Calculated properties

| crystal | symmetry | case | method | remark | result | measured |
|---|---|---|---|---|---|---|
| Al3Ti2 | No. 166 | - | PBE | without LO-TO splitting | highest optical phonon frequency at Γ 341 1/cm | - |
| 24R-SiC | - | -0.75% strain applied along the [11-20] axis | Vashishta (force field) | - | E_strain 0.613 meV per atom; longitudinal stress in uniaxial tension (+) or compression (−) -2.544 GPa | - |
| HfTaNbC3 | P-3m1 | P-3m1 order with 33% unlike pairs | LAK | doubtful: it includes the strain energy of another functional's geometry | energy relative to the ordered P3m1 structure 5.766 meV per atom | - |
| LaLuO3 | No. 194 | - | HSE06 | - | calculated direct band gap 4.895 eV | LaLuO3 (Pnma): optical gap = 5.6 eV (at an unstated temperature, on a single crystal) |
| InGa5N6 | No. 156 | biaxially strained by -1.5% in the (0001) plane | r2SCAN | - | hole conductivity effective mass (directional harmonic mean) 0.606 m0; E_strain 7.147 meV per atom; average in-plane stress (σxx + σyy)/2 (tensile > 0) -6.224 GPa | - |
| VZrS2Se2 | - | two-dimensional crystal | PBEsol | - | calculated energy gap 0.0 eV | - |
| MnFeNi2 | No. 119 | biaxially strained by +3.6% in the (001) plane | PBEsol | not the ground state | volume 11 A^3/atom | - |
| C54-TiSi2 | - | biaxially strained by +3.6% in the (001) plane | PBEsol | - | largest Ti–ligand distance in the first coordination shell 2.841 angstrom; lattice strain perpendicular to the (001) planes -0.874 % | - |